{"compound": "AlCoPtTa", "space_group": "F-43m", "method": "DFT (r2SCAN)", "density [g/cm³]": 13.01, "mean distance to the nearest neighbour [Å]": 2.676, "lattice constant a [Å]": 6.179, "mean distance from the Ta site to its 8 nearest neighbours [Å]": 2.676}
{"compound": "AgGaSTe", "space_group": "I2_12_12_1", "method": "DFT (r2SCAN)", "density [g/cm³]": 5.450, "mean distance to the nearest neighbour [Å]": 2.463, "lattice constant a [Å]": 5.864, "lattice constant b [Å]": 6.279, "lattice constant c [Å]": 11.16, "mean distance from the Ga site to its 4 nearest neighbours [Å]": 2.461}
{"compound": "OPt3Zr", "space_group": "Pm-3m", "method": "DFT (r2SCAN)", "density [g/cm³]": 14.54, "mean distance to the nearest neighbour [Å]": 2.324, "lattice constant a [Å]": 4.292, "mean distance from the Pt site to its 2 nearest neighbours [Å]": 2.146}
{"compound": "cobalt monoboride", "space_group": "Pnma", "method": "DFT (r2SCAN)", "density [g/cm³]": 7.666, "mean distance to the nearest neighbour [Å]": 1.950, "lattice constant a [Å]": 5.114, "lattice constant b [Å]": 3.044, "lattice constant c [Å]": 3.881, "mean distance from the Co site to its 6 nearest neighbours [Å]": 2.089, "measured": "density = 7.32 g/cm³ (orthorhombic), a = 5.243, b = 3.037, c = 3.948 Å (diffraction, on the paper's own axes)"}
{"compound": "Ba2Bi2Sn", "space_group": "Cmc2_1", "method": "hybrid DFT (HSE06)", "density [g/cm³]": 6.673, "mean distance to the nearest neighbour [Å]": 3.203, "lattice constant a [Å]": 4.722, "lattice constant b [Å]": 22.65, "lattice constant c [Å]": 7.551, "mean distance from the Sn site to its 4 nearest neighbours [Å]": 3.154}
{"compound": "Ga2In3NSb4", "space_group": "Imm2", "method": "DFT (r2SCAN)", "density [g/cm³]": 5.854, "mean distance to the nearest neighbour [Å]": 2.584, "lattice constant a [Å]": 4.257, "lattice constant b [Å]": 4.320, "lattice constant c [Å]": 30.38, "mean distance from the N site to its 4 nearest neighbours [Å]": 2.305}
{"compound": "Cl7FGe2Ti", "space_group": "Cm", "method": "r²SCAN+rVV10", "density [g/cm³]": 2.867, "mean distance to the nearest neighbour [Å]": 2.242, "lattice constant a [Å]": 11.14, "lattice constant b [Å]": 8.561, "lattice constant c [Å]": 5.951, "β of the conventional cell [°]": 110.0}
{"compound": "Zr3PtNiAgAl3", "space_group": "P-62c", "method": "DFT (r2SCAN)", "density [g/cm³]": 7.598, "mean distance to the nearest neighbour [Å]": 2.622, "lattice constant a [Å]": 6.769, "lattice constant c [Å]": 7.891}
{"compound": "BaCaCo4Ge8Mg4Sr2", "space_group": "I4/mmm", "method": "DFT (r2SCAN)", "density [g/cm³]": 5.186, "mean distance to the nearest neighbour [Å]": 2.514, "lattice constant a [Å]": 6.527, "lattice constant c [Å]": 19.04, "mean distance from the Ge site to its 2 nearest neighbours [Å]": 2.318}
{"compound": "RuPd3Ir2Si3", "space_group": "Ima2", "method": "DFT (r2SCAN)", "density [g/cm³]": 11.65, "mean distance to the nearest neighbour [Å]": 2.406, "lattice constant a [Å]": 7.451, "lattice constant b [Å]": 10.79, "lattice constant c [Å]": 6.302}
{"compound": "VTe2", "space_group": "P-6m2", "method": "r²SCAN+rVV10", "density [g/cm³]": 6.250, "mean distance to the nearest neighbour [Å]": 2.712, "lattice constant a [Å]": 3.609, "lattice constant c [Å]": 21.64, "mean distance from the V site to its 6 nearest neighbours [Å]": 2.712}
{"compound": "Ag4GeS6Ti", "space_group": "Cm", "system": "under 8 GPa", "method": "DFT (PBEsol)", "density [g/cm³]": 5.972, "mean distance to the nearest neighbour [Å]": 2.327, "mean distance from the Ti site to its 4 nearest neighbours [Å]": 2.355}
{"compound": "AgAuIn4", "space_group": "Pmma", "method": "DFT (r2SCAN)", "density [g/cm³]": 9.177, "mean distance to the nearest neighbour [Å]": 2.843}
{"compound": "AlBaCuS3", "space_group": "Cmcm", "method": "DFT (r2SCAN)", "density [g/cm³]": 4.461, "mean distance to the nearest neighbour [Å]": 2.454, "lattice constant a [Å]": 3.765, "lattice constant b [Å]": 13.24, "lattice constant c [Å]": 9.681, "mean distance from the Al site to its 6 nearest neighbours [Å]": 2.513}
{"compound": "B2CuO6Si", "space_group": "R-3", "method": "DFT (r2SCAN)", "density [g/cm³]": 4.254, "mean distance to the nearest neighbour [Å]": 1.492, "lattice constant a [Å]": 4.496, "lattice constant c [Å]": 14.00, "mean distance from the Cu site to its 6 nearest neighbours [Å]": 2.123}
{"compound": "Ba2C6Ir", "space_group": "Fm-3m", "method": "DFT (r2SCAN)", "density [g/cm³]": 7.277, "mean distance to the nearest neighbour [Å]": 2.071, "lattice constant a [Å]": 7.894, "mean distance from the C site to its first shell of neighbours [Å]": 1.681}